{"formula": "CsRbMg2P2", "sg": "P4mm", "xc": "r²SCAN", "static relative permittivity": 10.3}
{"formula": "MnRh2In", "sg": "R-3m", "xc": "GGA-PBEsol", "volume [Å3/atom]": 14.9}
{"formula": "Zr2TaAuN", "sg": "P4/mmm", "xc": "MACE-MPA-0 (machine-learned potential)", "isotropic shear modulus μ (Hill approximation) [GPa]": 70.83, "polycrystalline Young's modulus (Hill) [GPa]": 188.1, "elastic stiffness c11 [GPa]": 283.5, "elastic stiffness c12 [GPa]": 98.06, "elastic stiffness c13 [GPa]": 133.6, "elastic stiffness c33 [GPa]": 363.8}
{"formula": "ordered TaGe0.5Si1.5", "sg": "Cm", "case": "on the lattice of W2GeSi3", "xc": "HSE", "DOS near EF (about ±0.2 eV) [states/eV per atom]": 0.220}
{"formula": "γ-magnesium orthogermanate", "xc": "GGA-PBEsol", "volume [Å3/atom]": 10.1, "observed": "volume = 10.01 Å³/atom (diffraction)"}
{"formula": "HgAs2S4", "sg": "C2/m", "xc": "GGA-PBEsol", "formation energy [eV atom⁻¹]": -0.15}
{"formula": "Ga4Al3P3Sb4", "sg": "R3m", "case": "+6.75% shear strain between [0001] and [1-100]", "xc": "r²SCAN", "remark": "without LO-TO splitting", "highest optical phonon frequency at Γ [1/cm]": 433}
{"formula": "BaCrNiAs2", "sg": "I-4m2", "case": "+1.2% biaxial strain in the (100) plane", "xc": "TASK", "remark": "doubtful", "DOS near EF (about ±0.2 eV) [states/eV per atom]": 0.466, "spin polarisation near the Fermi level [%]": 99.59, "maximum local spin moment [μB]": 3.413}
{"formula": "Cd2HgS2Te", "sg": "I-4m2", "xc": "DD-PBE0", "computed VBM–CBM gap [eV]": 0.85}
{"formula": "YNbSe4", "sg": "C2/c", "case": "+2% biaxial strain in the (010) plane, other dimensions held", "xc": "r²SCAN", "remark": "without LO-TO splitting", "highest optical phonon frequency at Γ [1/cm]": 270}
{"formula": "RhCu2In", "sg": "P4/mmm", "case": "-1.2% uniaxial strain along [001]", "xc": "HSE", "remark": "without LO-TO splitting", "highest optical phonon frequency at Γ [1/cm]": 218}
{"formula": "ordered Al1.5In0.5S3", "sg": "Cm", "xc": "GGA-PBEsol", "volume [Å3/atom]": 25.1}
{"formula": "CaMg3", "sg": "P63/mmc", "xc": "GGA-PBEsol", "volume [Å3/atom]": 26.3}
{"formula": "CuGe2Te3", "sg": "Imm2", "xc": "PET-OMat-S (machine-learned potential)", "remark": "without LO-TO splitting", "highest optical phonon frequency at Γ [1/cm]": 155}
{"formula": "ordered Ge0.8Sn0.2", "sg": "C2/m", "xc": "r²SCAN", "formation energy [eV atom⁻¹]": 0.03}
{"formula": "ScSF", "sg": "Pnma", "xc": "GGA-PBEsol", "computed VBM–CBM gap [eV]": 1.97}
{"formula": "AlIr2Sn2", "sg": "P-3m1", "xc": "GGA-PBEsol", "ρ0λ within the basal plane [10⁻¹⁶ Ω m²]": 17.05, "out-of-plane (c-axis) ρλ product [10⁻¹⁶ Ω m²]": 32.40, "Poisson's ratio νH in the Hill approximation": 0.344, "polycrystalline longitudinal elastic wave velocity vl [km/s]": 4.431, "polycrystalline transverse sound velocity [km/s]": 2.158, "elastic-constant Debye temperature TD [K]": 275.4}
{"formula": "CsCl-type cobalt aluminide", "case": "+3% shear strain between [001] and [110]", "xc": "LDA", "DOS near EF (about ±0.2 eV) [states/eV per atom]": 0.463, "average electron speed at the Fermi level [10⁵ m/s]": 3.205, "strain-induced change in total energy [meV per atom]": 4.995, "τ [GPa]": 4.888}
{"formula": "Ba2Mg", "sg": "I4/mmm", "xc": "vdW-DF2", "formation energy [eV atom⁻¹]": -0.06}
{"formula": "Ti2ZrVGe2", "sg": "P-4m2", "case": "-1.5% biaxial strain in the (001) plane", "xc": "r²SCAN", "volume [Å3/atom]": 16.4}
{"formula": "CsCl-type RhIn", "case": "-1.6% biaxial strain in the (110) plane", "xc": "HISS", "DOS near EF (about ±0.2 eV) [states/eV per atom]": 0.388, "average electron speed at the Fermi level [10⁵ m/s]": 5.515, "strain-induced change in total energy [meV per atom]": 8.251, "mean in-plane normal stress in the tension-positive convention [GPa]": -5.080}
{"formula": "Ga3BP4", "sg": "R3m", "case": "at 20 GPa", "xc": "WC", "computed Eg^dir [eV]": 1.013}
{"formula": "Y2Fe4SnSi3", "sg": "Amm2", "xc": "r²SCAN", "remark": "without LO-TO splitting", "highest optical phonon frequency at Γ [1/cm]": 437}
{"formula": "TaTi3C2Si2", "sg": "Pmm2", "xc": "HSE", "DOS near EF (about ±0.2 eV) [states/eV per atom]": 0.354}